{"compound": "Ge1 O4 Si1", "space_group": "Cmmm", "system": "+3% uniaxial deformation along [010]", "method": "r2SCAN0", "calculated minimum vertical band gap [eV]": 6.113}
{"compound": "Hg4SSe3", "space_group": "Pm", "method": "DFT-PBE", "lowest ω_opt(Γ) (< 0 if imaginary) [cm^-1]": 20.07}
{"compound": "SiS2-type BeBr2", "method": "PBE+D3(BJ)", "density ρ [g/cm³]": 3.523, "mean nearest-neighbour distance [Å]": 2.194, "unit-cell edge length a [Å]": 5.521, "b-axis lattice constant [Å]": 10.45, "unit-cell parameter c [Å]": 5.517, "average Br-site bond length (2 nearest neighbors) [Å]": 2.194, "measured": "density 3.465 g/cm³ (orthorhombic, 298 K), a = 5.569, b = 10.405, c = 5.543 Å (diffraction, on the paper's own axes)"}
{"compound": "InBPAs", "space_group": "P3m1", "system": "+1.6% biaxial strain in the (10-10) plane, other dimensions held", "method": "DFT-PBEsol", "density of states within about 0.2 eV of the Fermi energy [states/eV per atom]": 0.091, "ΔE vs. the undeformed cell [meV atom⁻¹]": 6.399, "direction-averaged in-plane stress σ_ip (positive for tension) [GPa]": 3.323}
{"compound": "Bi1 Sb1 Te3", "space_group": "R3m", "method": "DFT (LDA)", "remark": "doubtful: the gap is so narrow that the bands may be crossed or inverted", "calculated minimum vertical band gap [eV]": 0.070}
{"compound": "Pt2 S6 W1", "system": "isolated sheet", "method": "GFN1-xTB (tight binding)", "density of states within about 0.2 eV of the Fermi energy [states/eV per atom]": 0.869}
{"compound": "In3AlN4", "space_group": "Pc", "system": "+1% biaxial strain in the (001) plane", "method": "MACE-MPA-0 (machine-learned potential)", "ΔE vs. the undeformed cell [meV atom⁻¹]": 2.115, "direction-averaged in-plane stress σ_ip (positive for tension) [GPa]": 2.312}
{"compound": "Ge1 O8 Si1 Zn4", "space_group": "I-4", "method": "MACE-MPA-0 (machine-learned potential)", "stiffness matrix element C44 [GPa]": 60.49, "Poisson's ratio (Voigt–Reuss–Hill average)": 0.350, "polycrystalline longitudinal sound velocity [km/s]": 6.109, "polycrystalline transverse sound velocity [km/s]": 2.937, "Debye temperature from elastic constants [K]": 426.5}
{"compound": "In1 N2 Y1", "space_group": "P4/nmm", "system": "biaxially strained by +1.5% in the (001) plane", "method": "DFT-PBE", "remark": "doubtful", "average ε_∞": 9.946}
{"compound": "Cu1 Mg6 Sn1", "space_group": "Amm2", "system": "biaxially strained by +3% in the (001) plane", "method": "DFT-PBE", "V/N [Å^3/atom]": 22}
{"compound": "Mo4 S3 Se5", "space_group": "P3m1", "system": "ordered P3m1 structure with 15% unlike-atom pairs", "method": "PET-MAD-S 1.6+D3(BJ) (machine-learned potential)", "ΔE_f [eV per atom]": -0.9}
{"compound": "Bi1 Ge1 Sb1 Te4", "space_group": "R3m", "method": "DFT (LDA)", "calculated band-gap energy [eV]": 0.2, "measured": "Bi1 Ge1 Sb1 Te4 (trigonal, R-3m): band gap 0.2 eV"}